Relaxed structures from a DFT study of Rh on Hf's site in HfO2 (P42/nmc)

They can include metastable forms and reference structures, such as a clean host or a free molecule. Learned potentials proposed many of the starting structures, and made any amorphous part.

A periodic cell (Hf47O96Rh, charge +7, atomic moments summing to 1.8 μB), relaxed in r2SCAN:
144
Lattice="0 -7.1528 10.4038 7.1528 -10.7293 0 7.1528 10.7293 0" pbc="T T T"
O 8.07 -6.223 0.24
O 4.519 -2.766 0.243
O 7.977 -2.696 0.199
O 11.6 -2.646 0.243
O 4.449 4.55 0.234
O 8.05 8.012 0.203
O 4.434 -6.328 0.279
O 4.486 0.913 0.342
O 7.926 0.875 0.29
O 11.648 0.878 0.268
O 8.04 4.433 0.273
O 0.931 0.905 0.44
O 2.688 -0.972 1.138
Hf 4.724 -0.958 1.233
Hf 8.071 -0.927 1.225
Hf 4.461 2.782 1.212
Hf 8.06 6.212 1.23
Hf 8.104 -7.937 1.303
Hf 4.467 -4.567 1.276
Hf 7.999 -4.46 1.288
Hf 11.683 -4.415 1.343
Hf 0.636 -0.966 1.286
Hf 11.548 -0.888 1.314
Hf 7.973 2.634 1.332
Hf 11.659 2.633 1.349
O 6.358 -8.288 2.335
O 9.81 -4.499 2.327
O 9.783 -0.867 2.342
O 9.809 2.766 2.308
O 6.363 6.551 2.304
O 9.935 -8.059 2.448
O 2.666 -4.49 2.397
O 6.195 -4.406 2.362
O 6.36 -0.776 2.397
O 13.29 -0.794 2.43
O 6.088 2.494 2.424
O 8.028 -6.263 2.83
O 8.018 -2.677 2.819
O 4.553 4.626 2.816
O 4.534 -6.356 2.913
O 11.601 -2.647 2.877
O 1.043 -2.374 2.882
O 4.389 -2.45 2.869
O 8.069 1.034 2.919
O 11.53 0.964 2.885
O 7.929 4.418 2.869
O 4.243 0.455 2.987
O 8.349 -10.152 3.072
Hf 2.622 -6.391 3.813
Hf 9.863 -6.059 3.828
Hf 9.792 -2.579 3.842
Hf 6.141 -9.82 3.902
Hf 6.238 -2.655 3.873
Hf 13.446 -2.68 3.898
Hf 9.796 0.908 3.933
Hf 6.28 -6.23 3.985
Hf 2.71 -2.938 3.962
Rh 2.788 0.916 4.006
Hf 6.315 0.896 3.953
Hf 6.22 4.394 3.982
O 6.716 -11.517 4.918
O 9.395 -8.314 4.855
O 6.703 -8.122 4.899
O 2.876 -4.708 4.948
O 13.322 -4.541 4.911
O 10.039 -4.294 4.893
O 2.598 -0.726 4.9
O 6.207 -4.393 4.951
O 6.119 -0.893 4.974
O 9.926 -0.861 4.972
O 9.89 2.657 5.013
O 6.231 2.663 5.052
O 11.408 -6.365 5.42
O 8.208 -6.075 5.425
O 1.033 -2.897 5.419
O 8.038 -2.625 5.416
O 4.327 1.014 5.412
O 4.685 -9.816 5.476
O 4.254 -2.674 5.491
O 11.949 -2.544 5.503
O 7.989 0.866 5.455
O 8.036 4.411 5.5
O 4.811 -6.388 5.58
Hf 11.631 -4.402 6.428
Hf 4.483 -4.525 6.506
Hf 8.033 -4.341 6.545
Hf 4.473 -0.902 6.501
Hf 8.021 -0.9 6.541
Hf 8.01 -11.924 6.554
Hf 4.426 -8.065 6.638
Hf 11.71 -7.997 6.628
Hf 7.979 -7.752 6.593
Hf 0.885 -4.606 6.594
Hf 11.602 -0.858 6.574
Hf 8.054 2.641 6.55
O 8.04 -9.836 6.697
O 9.831 -11.647 7.529
O 9.839 -7.995 7.489
O 9.842 -4.48 7.515
O 13.39 -4.478 7.537
O 6.242 -0.902 7.55
O 6.253 -11.635 7.595
O 2.649 -8.043 7.644
O 6.227 -8.011 7.608
O 2.685 -4.508 7.572
O 6.271 -4.467 7.566
O 9.817 -0.859 7.556
O 6.318 2.693 7.637
O 8.033 -13.434 8.049
O 8.034 0.844 8.038
O 4.513 0.913 8.028
O 4.428 -9.855 8.07
O 11.66 -6.287 8.068
O 4.444 -6.231 8.127
O 8.027 -6.242 8.085
O 4.475 -2.679 8.051
O 8.053 -2.668 8.055
O 11.583 -2.694 8.06
O 8.054 -9.818 8.17
O 0.887 -6.204 8.172
Hf 6.218 -13.453 9.088
Hf 2.628 -9.993 9.079
Hf 9.962 -9.83 9.125
Hf 9.865 -6.261 9.056
Hf 2.684 -6.121 9.131
Hf 9.824 -2.793 9.138
Hf 6.24 -2.675 9.092
Hf 2.709 -2.6 9.098
Hf 6.294 0.871 9.114
Hf 6.148 -9.922 9.165
Hf 6.234 -6.235 9.154
Hf 13.391 -6.24 9.17
O 9.828 -11.573 10.132
O 2.721 -8.069 10.068
O 9.806 -8.034 10.134
O 9.787 -4.547 10.143
O 6.291 -15.187 10.168
O 6.214 -11.701 10.174
O 6.204 -8.083 10.157
O 13.439 -8.065 10.204
O 2.693 -4.397 10.194
O 6.211 -4.426 10.18
O 9.83 -0.967 10.165
O 6.261 -0.902 10.151

A periodic cell (Hf19O40Rh, charge +7, atomic moments summing to 1.8 μB), relaxed in r2SCAN with forces of up to 0.32 eV/Å left:
60
Lattice="3.5764 7.1528 -5.2019 3.5764 7.1528 5.2019 7.1528 -3.5764 -5.2019" pbc="T T T"
O 9.826 2.801 -8.023
O 9.896 6.103 -7.903
O 7.907 4.491 -7.636
Hf 6.121 4.412 -6.576
Hf 9.619 4.46 -6.55
O 5.815 6.226 -5.705
O 13.317 9.958 -5.459
O 10.094 2.825 -5.379
O 6.119 2.707 -5.31
O 9.964 6.116 -5.246
O 8.128 1.056 -5.064
O 7.985 4.478 -5.081
O 7.991 7.931 -4.96
O 11.852 7.917 -5.014
Hf 4.286 6.201 -4.14
Hf 8.053 -0.726 -3.963
Hf 8.036 9.799 -3.979
Hf 8.052 2.765 -3.883
Hf 8.286 6.176 -3.923
Hf 11.595 9.825 -3.917
Hf 4.619 2.836 -3.702
Hf 11.636 6.395 -3.632
O 6.253 6.517 -3.391
O 6.219 9.535 -2.862
O 9.786 2.682 -2.792
O 2.784 2.756 -2.785
O 9.788 9.767 -2.778
O 6.382 2.716 -2.693
O 9.865 6.46 -2.639
O 4.627 4.612 -2.47
O 7.945 11.592 -2.505
O 8.043 0.814 -2.443
O 8.06 4.634 -2.421
O 11.747 8.143 -2.385
O 4.591 0.847 -2.347
O 8.039 7.977 -2.264
O 4.503 7.861 -2.038
Rh 6.263 7.681 -1.937
Hf 2.726 0.915 -1.356
Hf 6.194 11.84 -1.372
Hf 2.85 4.569 -1.296
Hf 10.02 8.198 -1.287
Hf 6.342 0.712 -1.245
Hf 6.354 4.24 -1.235
Hf 9.813 4.707 -1.162
O 6.364 6.295 -0.756
O 2.717 2.749 -0.227
O 6.281 8.707 -0.154
O 6.336 2.49 -0.136
O 9.662 6.548 -0.057
O 7.665 11.461 0.144
O 4.65 4.463 0.164
O 7.944 4.526 0.225
O 0.663 1.024 0.399
O 5.104 8.236 0.522
O 7.515 8.259 0.452
Hf 4.412 6.173 1.38
Hf 8.092 6.228 1.436
O 6.23 6.328 2.208
O 4.399 8.173 2.924

A periodic cell (Hf47O96Rh, charge +7, atomic moments summing to 1.9 μB), relaxed in r2SCAN with forces of up to 0.14 eV/Å left:
144
Lattice="0 -7.1528 10.4038 7.1528 -10.7293 0 7.1528 10.7293 0" pbc="T T T"
O 8.062 -6.151 0.23
O 4.429 -2.691 0.224
O 8.019 -2.631 0.233
O 11.644 -2.628 0.22
O 7.956 0.93 0.237
O 11.726 0.926 0.245
O 4.382 4.538 0.246
O 8.005 7.945 0.213
O 4.483 -6.268 0.259
O 8.02 4.454 0.254
O 0.846 0.912 0.41
O 4.436 0.881 0.378
Hf 8.046 -7.915 1.224
Hf 11.659 -4.392 1.228
Hf 0.733 -1.009 1.164
Hf 8.104 -0.854 1.225
Hf 11.618 -0.856 1.236
Hf 4.459 2.791 1.239
Hf 4.49 -4.483 1.255
Hf 8.038 -4.375 1.271
Hf 4.693 -0.973 1.255
Hf 8.04 2.685 1.302
Hf 11.659 2.693 1.296
Hf 8.039 6.206 1.298
O 2.687 -0.787 1.914
O 6.259 -4.402 2.311
O 9.865 -4.446 2.341
O 9.853 -0.892 2.312
O 13.364 -0.817 2.344
O 2.677 2.235 2.298
O 6.195 2.531 2.35
O 9.85 2.775 2.291
O 6.253 6.234 2.323
O 6.331 -8.185 2.374
O 2.693 -4.553 2.386
O 6.384 -0.876 2.365
O 8.128 -6.335 2.831
O 11.681 -2.653 2.836
O 0.947 -2.634 2.814
O 4.424 -2.599 2.832
O 11.536 0.943 2.824
O 8.14 0.955 2.82
O 4.568 -6.33 2.888
O 8.07 -2.69 2.872
O 4.386 4.33 2.859
O 7.984 4.386 2.894
O 4.486 0.574 3.075
O 8.06 -10.101 3.163
Rh 2.686 0.467 3.304
Hf 2.71 -6.367 3.798
Hf 9.882 -2.52 3.776
Hf 6.095 -9.792 3.872
Hf 6.332 -6.324 3.932
Hf 9.838 -5.89 3.912
Hf 2.691 -2.97 3.921
Hf 6.26 -2.689 3.898
Hf 13.457 -2.662 3.913
Hf 9.833 0.897 3.913
Hf 6.414 0.95 3.865
Hf 6.206 4.44 3.92
O 2.7 -0.947 4.578
O 6.667 -11.485 4.893
O 6.403 -4.525 4.888
O 13.298 -4.492 4.897
O 5.836 -0.738 4.889
O 9.835 2.658 4.948
O 9.836 -9.181 5.018
O 6.505 -8.119 5.01
O 2.685 -4.691 4.994
O 9.819 -4.172 4.958
O 9.82 -0.868 4.986
O 6.007 2.62 4.992
O 4.566 -9.85 5.416
O 8.33 -6.26 5.449
O 7.944 0.888 5.407
O 4.64 -6.338 5.504
O 11.358 -6.227 5.458
O 0.997 -2.78 5.45
O 4.383 -2.794 5.454
O 7.755 -2.518 5.487
O 11.855 -2.518 5.459
O 7.857 4.4 5.515
O 8.669 -9.609 5.727
O 3.862 1.13 5.702
Hf 8.027 -11.748 6.527
Hf 4.432 -8.078 6.539
Hf 0.906 -4.565 6.545
Hf 4.431 -4.57 6.547
Hf 8.012 -4.347 6.481
Hf 11.648 -4.344 6.493
Hf 4.486 -1.024 6.513
Hf 8.07 2.657 6.539
Hf 11.578 -0.85 6.591
Hf 8.077 -0.841 6.578
Hf 7.932 -7.852 6.705
Hf 11.74 -7.837 6.694
O 9.837 -11.57 7.441
O 6.252 -11.568 7.51
O 2.677 -8.01 7.512
O 9.837 -7.878 7.494
O 9.832 -4.471 7.512
O 6.237 -4.418 7.527
O 13.419 -4.394 7.534
O 6.256 -0.855 7.508
O 6.152 -7.956 7.635
O 2.674 -4.36 7.567
O 9.823 -0.873 7.591
O 6.354 2.792 7.625
O 8.035 -13.281 8.045
O 4.442 -9.83 8.041
O 8 -9.714 8.045
O 11.6 -2.657 8.047
O 4.473 -2.569 8.045
O 8.049 0.897 8.026
O 4.511 1.007 8.028
O 4.409 -6.154 8.14
O 7.976 -6.212 8.074
O 11.686 -6.197 8.078
O 0.935 -6.137 8.143
O 8.062 -2.677 8.051
Hf 9.84 -9.766 9.018
Hf 9.832 -6.202 9.024
Hf 6.256 -13.377 9.084
Hf 2.669 -9.888 9.122
Hf 6.24 -9.825 9.084
Hf 6.258 -2.676 9.067
Hf 9.832 -2.712 9.135
Hf 2.681 -2.6 9.089
Hf 6.257 0.866 9.081
Hf 2.67 -6.206 9.197
Hf 6.204 -6.212 9.163
Hf 13.457 -6.213 9.174
O 2.521 -8.066 10.015
O 6.22 -11.592 10.118
O 9.834 -11.514 10.073
O 13.463 -8.063 10.141
O 9.834 -7.982 10.101
O 9.836 -4.488 10.144
O 6.204 -0.907 10.112
O 6.345 -15.123 10.163
O 6.214 -8.043 10.169
O 2.647 -4.393 10.187
O 6.137 -4.412 10.157
O 9.844 -0.927 10.178

A periodic cell (Hf19O40Rh, charge +7, atomic moments summing to 1.7 μB), relaxed in r2SCAN with forces of up to 0.36 eV/Å left:
60
Lattice="3.5764 7.1528 -5.2019 3.5764 7.1528 5.2019 7.1528 -3.5764 -5.2019" pbc="T T T"
O 9.872 2.81 -8.027
O 9.893 6.025 -7.936
O 7.915 4.379 -7.631
Hf 6.139 4.396 -6.51
Hf 9.651 4.391 -6.524
Hf 10.017 7.856 -6.377
O 6.197 6.206 -5.47
O 6.01 2.611 -5.423
O 9.982 2.71 -5.362
O 13.353 9.928 -5.428
O 9.918 6.076 -5.292
O 7.979 4.371 -5.073
O 4.316 4.535 -5.084
O 8.043 0.957 -5.048
O 11.802 7.888 -5.022
O 8.054 7.97 -4.936
Hf 8.045 6.159 -3.979
Hf 4.459 6.322 -3.995
Hf 11.644 9.75 -3.951
Hf 8.121 9.852 -4.046
Hf 8.015 -0.808 -3.935
Hf 8.041 2.678 -3.866
Hf 4.531 2.92 -3.847
Hf 11.587 6.231 -3.746
O 4.726 0.869 -3.607
O 2.734 2.571 -2.904
O 6.252 6.439 -2.852
O 6.255 9.578 -2.919
O 9.783 2.602 -2.773
O 6.313 2.781 -2.779
O 9.785 6.441 -2.761
O 9.814 9.659 -2.85
O 4.515 4.536 -2.471
O 8.08 4.548 -2.462
O 7.998 11.56 -2.488
O 8.053 0.785 -2.423
O 11.781 8.044 -2.425
O 4.538 8.007 -2.311
O 4.57 0.814 -2.151
O 7.99 8.048 -2.149
Rh 6.257 8.046 -1.516
Hf 2.577 0.906 -1.274
Hf 6.322 4.317 -1.345
Hf 2.805 4.547 -1.312
Hf 9.752 4.588 -1.261
Hf 10.036 8.07 -1.341
Hf 6.259 11.765 -1.327
O 6.638 9.504 -0.374
O 2.805 2.777 -0.279
O 6.654 6.635 -0.329
O 6.339 2.528 -0.232
O 9.685 6.356 -0.145
O 7.919 4.423 0.142
O 4.753 4.552 0.149
O 0.924 0.988 0.205
O 4.789 8.029 0.194
Hf 8.067 5.998 1.397
Hf 4.405 6.194 1.391
O 6.229 6.319 2.302
O 4.349 8.089 2.814

A periodic cell (Hf19O40Rh, charge +3, atomic moments summing to 1.9 μB), relaxed in r2SCAN with forces of up to 0.30 eV/Å left:
60
Lattice="3.5764 7.1528 -5.2019 3.5764 7.1528 5.2019 7.1528 -3.5764 -5.2019" pbc="T T T"
O 9.749 2.815 -7.984
O 8.011 4.54 -7.508
Hf 6.276 4.279 -6.497
Hf 9.91 4.382 -6.515
O 6.165 6.234 -5.626
O 6.206 2.58 -5.403
O 9.914 2.636 -5.38
O 13.329 9.883 -5.404
O 9.922 6.123 -5.34
O 8.068 0.834 -4.952
O 4.329 4.417 -4.95
O 8.05 4.391 -4.969
O 8.081 7.909 -5.001
O 11.659 8.006 -4.9
O 6.237 6.236 -4.141
Hf 4.185 6.244 -3.984
Hf 8.017 9.709 -3.998
Hf 8.132 -0.919 -3.857
Hf 8.046 2.59 -3.918
Hf 4.547 2.671 -3.915
Hf 8.301 6.146 -3.915
Hf 11.711 6.214 -3.911
Hf 11.529 9.8 -3.882
O 6.339 10.205 -3.004
O 2.754 2.651 -2.902
O 6.288 2.834 -2.856
O 6.363 -1.031 -2.752
O 9.759 2.75 -2.791
O 9.949 6.37 -2.777
O 9.742 9.824 -2.798
O 4.633 0.898 -2.386
O 4.488 4.638 -2.354
O 7.991 0.948 -2.335
O 8.02 4.72 -2.318
O 4.685 8.022 -2.322
O 7.875 8.016 -2.349
O 11.652 8.131 -2.303
O 8.12 11.902 -2.24
Hf 2.772 0.951 -1.484
Hf 6.269 11.656 -1.359
Hf 6.26 4.245 -1.283
Hf 2.698 4.488 -1.284
Hf 9.848 4.52 -1.264
Hf 9.781 7.977 -1.326
Hf 6.318 0.74 -1.214
O 6.276 6.258 -1.007
Rh 6.265 8.028 -1.044
O 6.16 9.826 -0.396
O 2.807 2.655 -0.335
O 6.274 2.522 -0.206
O 9.704 6.281 -0.184
O 4.645 7.956 0.249
O 0.792 0.931 0.26
O 4.669 4.463 0.304
O 7.838 4.48 0.308
O 7.873 8.016 0.258
Hf 4.404 6.19 1.411
Hf 8.167 6.201 1.387
O 6.302 6.484 2.151
O 4.45 8.093 2.859

A periodic cell (Hf47O96Rh, charge +3, atomic moments summing to 1.9 μB), relaxed in r2SCAN:
144
Lattice="0 -7.1528 10.4038 7.1528 -10.7293 0 7.1528 10.7293 0" pbc="T T T"
O 4.422 -6.289 0.321
O 8.002 -6.266 0.292
O 4.462 -2.702 0.254
O 8.008 -2.711 0.288
O 11.659 -2.692 0.291
O 0.834 0.917 0.287
O 4.517 0.899 0.273
O 8.028 0.854 0.338
O 11.61 0.855 0.333
O 8.061 4.436 0.315
O 4.514 4.464 0.296
O 8.038 8.033 0.263
O 2.678 -0.854 1.146
Hf 8.095 -8.044 1.314
Hf 4.453 -4.501 1.278
Hf 7.987 -4.497 1.332
Hf 11.673 -4.488 1.324
Hf 8.1 -0.951 1.291
Hf 0.631 -0.908 1.268
Hf 4.727 -0.916 1.26
Hf 11.557 -0.94 1.306
Hf 4.43 2.672 1.287
Hf 8.053 6.226 1.267
Hf 8.004 2.634 1.363
Hf 11.66 2.635 1.361
O 9.848 -7.642 2.224
O 9.829 -4.416 2.293
O 6.18 -4.24 2.31
O 9.829 2.762 2.341
O 6.337 6.523 2.298
O 6.338 -8.082 2.373
O 2.674 -4.397 2.376
O 6.357 -0.757 2.397
O 9.822 -0.786 2.365
O 13.302 -0.754 2.402
O 6.165 2.657 2.372
O 8.238 -9.829 2.936
O 4.507 -6.239 2.911
O 7.965 -6.051 2.928
O 8.045 -2.608 2.907
O 11.607 -2.602 2.913
O 0.973 -2.374 2.889
O 4.389 -2.402 2.874
O 4.267 0.899 2.929
O 8.001 4.492 2.913
O 4.56 4.717 2.937
O 8.033 1.071 2.974
O 11.615 1.056 2.966
Hf 9.847 -6.155 3.806
Hf 6.297 -9.829 3.907
Hf 2.682 -6.38 3.875
Hf 2.677 -2.898 3.942
Hf 6.226 -2.66 3.899
Hf 9.826 -2.667 3.908
Hf 13.434 -2.666 3.895
Hf 6.188 0.903 3.901
Hf 9.822 0.894 3.938
Hf 6.253 -6.288 4.013
Hf 6.266 4.43 4.015
Rh 2.671 0.918 4.223
O 2.694 -0.868 4.368
O 9.778 -7.973 4.822
O 6.13 -4.43 4.919
O 13.509 -4.439 4.923
O 6.383 -11.609 4.981
O 6.392 -8.098 4.98
O 2.666 -4.649 4.971
O 9.818 -4.405 4.953
O 6.102 -0.87 4.969
O 9.835 -0.899 4.971
O 6.107 2.628 4.984
O 9.83 2.656 5.01
O 4.532 -9.853 5.511
O 8.252 -9.867 5.546
O 4.559 -6.342 5.522
O 7.997 -6.207 5.53
O 11.619 -6.228 5.524
O 1.063 -2.698 5.491
O 4.284 -2.698 5.494
O 7.951 -2.659 5.494
O 11.699 -2.67 5.492
O 4.246 0.879 5.546
O 7.993 0.871 5.517
O 7.939 4.381 5.531
Hf 8.033 -7.994 6.53
Hf 0.88 -4.528 6.497
Hf 4.499 -4.524 6.499
Hf 8.075 -4.429 6.534
Hf 11.615 -4.438 6.531
Hf 8.068 -0.898 6.534
Hf 11.614 -0.899 6.518
Hf 7.958 -11.676 6.572
Hf 4.475 -8.1 6.577
Hf 11.657 -8.007 6.558
Hf 4.558 -0.943 6.562
Hf 8.069 2.624 6.582
O 9.836 -11.682 7.381
O 9.835 -8.101 7.517
O 2.686 -4.491 7.539
O 6.28 -4.489 7.539
O 13.401 -4.502 7.541
O 6.21 -11.65 7.584
O 6.266 -8.069 7.578
O 2.692 -8.044 7.626
O 9.844 -4.514 7.563
O 6.307 -0.91 7.576
O 9.844 -0.846 7.559
O 6.272 2.655 7.58
O 8.021 -13.406 8.09
O 8.028 -9.923 8.1
O 4.473 -9.84 8.093
O 8.062 -6.317 8.126
O 11.622 -6.332 8.126
O 0.894 -6.232 8.098
O 4.49 -6.231 8.089
O 4.502 -2.672 8.089
O 8.085 -2.709 8.106
O 11.595 -2.719 8.107
O 4.494 0.829 8.097
O 8.058 0.884 8.1
Hf 2.695 -6.134 9.037
Hf 6.241 -13.446 9.133
Hf 2.691 -9.971 9.087
Hf 6.257 -9.894 9.129
Hf 9.837 -9.86 9.058
Hf 6.273 -6.256 9.13
Hf 9.842 -6.297 9.14
Hf 13.418 -6.245 9.136
Hf 2.688 -2.658 9.066
Hf 6.283 -2.716 9.133
Hf 6.268 0.851 9.133
Hf 9.842 -2.784 9.176
O 9.85 -11.633 10.062
O 2.672 -8.03 10.069
O 2.686 -4.449 10.117
O 6.287 -0.933 10.149
O 6.178 -15.209 10.155
O 6.216 -11.67 10.158
O 6.244 -8.081 10.173
O 9.822 -8.106 10.155
O 13.424 -8.065 10.178
O 6.305 -4.487 10.152
O 9.82 -4.539 10.168
O 9.825 -0.947 10.159

A periodic cell (Hf19O40Rh, charge +5, atomic moments summing to 1.8 μB), relaxed in r2SCAN with forces of up to 0.36 eV/Å left:
60
Lattice="3.5764 7.1528 -5.2019 3.5764 7.1528 5.2019 7.1528 -3.5764 -5.2019" pbc="T T T"
O 9.769 2.828 -8.007
O 9.955 5.997 -7.951
O 7.91 4.424 -7.593
Hf 6.158 4.329 -6.582
Hf 9.655 4.4 -6.524
O 6.155 6.232 -5.621
O 13.328 9.883 -5.461
O 6.162 2.652 -5.437
O 10.001 2.699 -5.418
O 9.931 6.135 -5.326
O 8.039 0.982 -5.065
O 8.098 4.425 -5.05
O 11.746 7.958 -4.999
O 8.049 7.989 -4.936
O 6.235 6.128 -4.138
Hf 8.042 -0.767 -3.987
Hf 4.184 6.228 -4.037
Hf 7.931 9.844 -3.982
Hf 4.563 2.744 -3.931
Hf 8.037 2.691 -3.904
Hf 8.304 6.19 -3.944
Hf 11.542 9.776 -3.945
Hf 11.701 6.25 -3.814
O 6.205 10.077 -2.978
O 2.811 2.679 -2.876
O 6.284 2.876 -2.863
O 9.796 2.692 -2.824
O 9.914 6.435 -2.759
O 9.702 9.662 -2.84
O 4.638 0.822 -2.352
O 7.931 0.953 -2.442
O 4.562 4.711 -2.422
O 8.029 4.714 -2.373
O 11.735 8.096 -2.397
O 8.046 11.663 -2.447
O 4.929 7.694 -2.177
O 7.733 7.841 -2.223
Hf 2.785 0.987 -1.44
Hf 6.201 11.68 -1.448
Hf 6.3 4.287 -1.287
Hf 2.799 4.543 -1.33
Hf 9.969 8.057 -1.343
Hf 6.322 0.742 -1.214
Hf 9.823 4.577 -1.211
Rh 6.3 7.98 -0.996
O 6.239 9.732 -0.381
O 6.357 2.554 -0.26
O 2.716 2.722 -0.323
O 6.378 6.242 -0.338
O 9.732 6.372 -0.161
O 7.843 11.573 0.129
O 4.611 4.443 0.186
O 7.965 4.464 0.255
O 0.759 0.955 0.38
O 4.789 8.014 0.396
O 7.811 8.063 0.368
Hf 4.447 6.199 1.342
Hf 8.094 6.218 1.376
O 6.258 6.358 2.342
O 4.447 8.168 2.946

A periodic cell (Hf47O96Rh, charge +5, atomic moments summing to 1.9 μB), relaxed in r2SCAN:
144
Lattice="0 -7.1528 10.4038 7.1528 -10.7293 0 7.1528 10.7293 0" pbc="T T T"
O 8.06 -6.124 0.216
O 4.479 -2.666 0.243
O 4.5 4.614 0.215
O 8.083 8.073 0.241
O 4.458 -6.258 0.316
O 8.008 -2.625 0.293
O 11.701 -2.624 0.294
O 7.979 0.935 0.292
O 11.718 0.934 0.289
O 8.095 4.473 0.321
O 0.893 0.963 0.355
O 4.519 0.963 0.366
O 2.701 -0.866 1.123
Hf 7.981 -7.886 1.178
Hf 4.568 2.85 1.177
Hf 4.469 -4.446 1.257
Hf 8.006 -4.377 1.342
Hf 11.691 -4.372 1.347
Hf 0.663 -0.889 1.316
Hf 4.735 -0.894 1.311
Hf 8.107 -0.848 1.276
Hf 11.594 -0.848 1.279
Hf 8.077 6.291 1.253
Hf 8.04 2.697 1.358
Hf 11.656 2.694 1.354
O 9.85 -8.05 2.237
O 6.188 -4.298 2.341
O 9.85 2.75 2.341
O 6.359 6.452 2.333
O 6.376 -8.202 2.371
O 2.697 -4.528 2.397
O 9.848 -4.462 2.352
O 6.405 -0.815 2.427
O 9.849 -0.85 2.356
O 13.295 -0.822 2.429
O 6.166 2.522 2.38
O 8.026 -6.197 2.818
O 4.522 4.538 2.816
O 4.563 -6.359 2.933
O 8.067 -2.687 2.907
O 11.625 -2.685 2.91
O 1.024 -2.467 2.866
O 4.377 -2.475 2.866
O 8.096 0.992 2.914
O 11.607 0.99 2.912
O 7.977 4.369 2.937
O 8.301 -10.242 3.037
O 4.237 0.475 3.047
O 9.849 -8.121 3.687
Hf 6.259 -9.852 3.896
Hf 2.695 -6.359 3.853
Hf 9.849 -5.954 3.874
Hf 6.244 -2.708 3.946
Hf 13.453 -2.704 3.944
Hf 9.845 -2.556 3.878
Hf 6.298 0.871 3.899
Hf 9.853 0.909 3.932
Hf 6.317 -6.338 3.974
Hf 2.697 -2.917 3.964
Hf 6.225 4.38 3.983
Rh 2.697 0.72 4.202
O 6.417 -4.546 4.926
O 13.284 -4.548 4.92
O 2.695 -1.077 4.915
O 6.521 -11.571 4.958
O 6.483 -8.11 4.996
O 2.689 -4.656 5.009
O 9.854 -4.267 4.983
O 6.024 -0.851 4.955
O 9.852 -0.853 4.989
O 6.06 2.609 5.003
O 9.845 2.66 5.01
O 4.597 -9.841 5.468
O 4.622 -6.34 5.543
O 8.326 -6.309 5.465
O 11.377 -6.313 5.463
O 0.897 -2.823 5.464
O 4.492 -2.828 5.463
O 7.908 -2.605 5.501
O 11.802 -2.604 5.504
O 7.944 0.881 5.469
O 7.913 4.383 5.546
O 8.444 -9.767 5.588
O 4.096 0.955 5.596
Hf 8.064 -11.721 6.48
Hf 8.058 -4.438 6.491
Hf 11.64 -4.438 6.487
Hf 4.481 -0.997 6.477
Hf 4.45 -8.098 6.572
Hf 7.964 -8.003 6.645
Hf 11.733 -8.009 6.648
Hf 0.904 -4.573 6.565
Hf 4.486 -4.573 6.574
Hf 8.052 -0.878 6.57
Hf 11.647 -0.874 6.565
Hf 8.096 2.626 6.573
O 9.848 -7.984 7.441
O 9.851 -11.568 7.549
O 13.408 -4.456 7.548
O 6.242 -0.888 7.549
O 6.3 -11.612 7.552
O 2.696 -8.058 7.62
O 6.191 -7.989 7.631
O 2.693 -4.477 7.589
O 6.29 -4.456 7.551
O 9.849 -4.497 7.555
O 9.85 -0.831 7.561
O 6.354 2.735 7.635
O 8.077 -13.359 8.043
O 4.468 -2.639 8.042
O 4.49 -9.854 8.069
O 8.024 -9.724 8.104
O 8.025 -6.274 8.091
O 11.673 -6.277 8.088
O 8.087 -2.658 8.092
O 11.612 -2.659 8.091
O 8.056 0.869 8.068
O 4.522 1.009 8.109
O 0.93 -6.177 8.156
O 4.46 -6.174 8.161
Hf 9.847 -9.779 9.046
Hf 9.849 -6.221 9.045
Hf 6.278 -13.342 9.062
Hf 2.696 -9.937 9.077
Hf 6.255 -9.816 9.141
Hf 6.265 -2.61 9.064
Hf 2.695 -2.506 9.105
Hf 6.29 0.919 9.143
Hf 6.258 -6.202 9.167
Hf 13.439 -6.203 9.161
Hf 2.692 -6.052 9.156
Hf 9.85 -2.743 9.164
O 9.85 -11.497 10.146
O 2.71 -8.002 10.053
O 9.85 -7.997 10.123
O 6.343 -0.868 10.145
O 6.326 -15.107 10.155
O 6.224 -11.602 10.15
O 6.24 -8.018 10.203
O 13.464 -8.014 10.207
O 9.849 -4.511 10.171
O 6.222 -4.373 10.161
O 2.705 -4.325 10.21
O 9.851 -0.914 10.161

A periodic cell (Hf19O40Rh, charge +5, atomic moments summing to 1.9 μB), relaxed in r2SCAN with forces of up to 0.37 eV/Å left:
60
Lattice="3.5764 7.1528 -5.2019 3.5764 7.1528 5.2019 7.1528 -3.5764 -5.2019" pbc="T T T"
O 9.783 2.779 -7.985
O 7.911 4.322 -7.569
Hf 9.724 4.429 -6.584
Hf 6.219 4.296 -6.526
O 6.138 6.192 -5.594
O 10.129 2.735 -5.393
O 13.329 9.892 -5.404
O 6.301 2.697 -5.309
O 10.022 6.158 -5.313
O 8.11 0.904 -4.967
O 8.183 4.41 -5.027
O 8.067 7.92 -5.02
O 11.68 8.125 -4.975
O 6.269 6.097 -4.112
Hf 4.204 6.231 -4.002
Hf 8.024 9.74 -3.978
Hf 8.096 2.668 -3.893
Hf 8.378 6.141 -3.907
Hf 11.535 9.889 -3.857
Hf 8.067 -0.946 -3.8
Hf 4.652 2.732 -3.788
Hf 11.721 6.537 -3.751
O 6.224 -1.08 -2.769
O 9.802 2.545 -2.765
O 2.811 2.694 -2.783
O 6.391 2.77 -2.72
O 9.966 6.41 -2.662
O 9.692 9.613 -2.741
O 6.37 9.773 -2.735
O 8.022 0.742 -2.373
O 4.632 0.921 -2.422
O 4.598 4.659 -2.392
O 8.041 4.671 -2.358
O 8.076 11.617 -2.401
O 7.794 7.552 -2.346
O 4.646 7.944 -2.291
O 11.738 8.134 -2.323
Hf 2.89 0.972 -1.346
Rh 6.345 8.151 -1.302
Hf 6.219 11.631 -1.318
Hf 6.364 0.787 -1.227
Hf 6.3 4.376 -1.214
Hf 2.807 4.53 -1.246
Hf 9.929 8.043 -1.21
Hf 9.72 4.585 -1.117
O 6.181 6.439 -0.295
O 5.68 9.584 -0.298
O 6.288 2.607 -0.169
O 2.756 2.68 -0.195
O 9.753 6.347 -0.096
O 4.596 4.366 0.205
O 7.976 8.232 0.156
O 7.763 11.483 0.202
O 0.787 0.925 0.277
O 7.94 4.549 0.266
Hf 8.001 6.424 1.256
Hf 4.474 6.017 1.395
O 4.347 8.066 1.591
O 6.288 6.362 2.394
O 4.454 8.058 3.079
